Compound  Space group  System  Functional  Remark  Result  lab value
FeRh2Pd  P4mm  -  TPSS  -  magnetic moment per atom 0.72 μB per atom  -
monoclinic zirconium platinum sulfide ZrPtS$_{4}$  C2/m, monoclinic  (100) in-plane biaxial strain of +1.5%, no out-of-plane cell relaxation  HSE06@PBE  -  calculated minimum direct band gap 1.621 eV  -
monoclinic copper cadmium zinc oxide Cu$_{2}$CdZnO$_{4}$  Cm, monoclinic  -  GGA-PBE  -  DOS at the Fermi level 0.741 states/eV per atom; spin polarization around the Fermi energy -44.48 %; largest local magnetic moment (spin contribution) 0.526 μ_B  -
trigonal WVCN  P3m1, trigonal  cell parameters taken from NbWCN  GGA-PBE  -  DOS within ~0.2 eV of E$_{F}$ 0.188 states/eV per atom; ⟨v$_{F}$⟩ 2.517 10⁵ m/s  -
orthorhombic yttrium scandium nitride YSc$_{4}$N$_{5}$  Immm, orthorhombic  +1.6% isotropic strain within the (001) plane  r²SCAN  -  calculated minimum direct band gap 0.967 eV  -
monoclinic osmium ruthenium arsenide OsRuAs$_{4}$  P2/m, monoclinic  +1.5% uniaxial deformation along [001]  GGA-PBE  -  length of lattice vector a 5.453 Å; length of lattice vector b 3.028 Å; c-axis lattice parameter 6.340 Å; volumetric mass density 9.374 g/cm3; mean nearest-neighbour distance 2.489 Å; d$_{min}$(As–first shell) 2.488 Å  -
tetragonal strontium lead titanium oxide SrPbTi$_{2}$O$_{6}$  P4/mmm, tetragonal  -  GGA-PBEsol  -  calculated band-gap energy 1.83 eV  Pb0.5Sr0.5TiO3 (alloy): optical gap = 3.55 eV (film)
trigonal magnesium cadmium zinc selenide MgCd$_{2}$Zn$_{3}$Se$_{6}$  P31m, trigonal  under uniaxial strain of +2.4% in the [1$\bar{1}$00] direction, other dimensions fixed  GGA-PBEsol  -  hole effective mass m$_{h}$* harmonically averaged over directions 0.275 m₀  -
rhombohedral lithium tantalum niobium sulfide Li$_{2}$TaNbS$_{6}$  R3, rhombohedral  -  GGA-PBEsol  doubtful  electron band mass 0.32 m₀  -
beta-Si$_{3}$N$_{4}$  -  at 4 GPa  GGA-PBEsol  -  frequency of the lowest Γ-point optical mode (negative values denote imaginary frequencies) 170.7 1/cm  -
alpha-Ti  P63/mmc  -  GGA-PBEsol  -  DOS within ~0.2 eV of E$_{F}$ 1.067 states/eV per atom; ⟨v$_{F}$⟩ 2.747 10⁵ m/s; unscreened plasma energy averaged over polarisation directions 3.929 eV; Drude ħω_p (ab-plane component) 3.900 eV; ω$_{p}$ ∥ c 3.989 eV; directionally averaged resistivity–mean free path product 11.41 10⁻¹⁶ Ω m²  plasma energy = 2.52 eV (Drude fit by eye to infrared optical constants)
tetragonal niobium manganese nitride NbMnN  I$\bar{4}$m2, tetragonal  -  MACE-MPA-0 (machine-learned potential)  without LO-TO splitting  top zone-centre optical mode 634 1/cm  -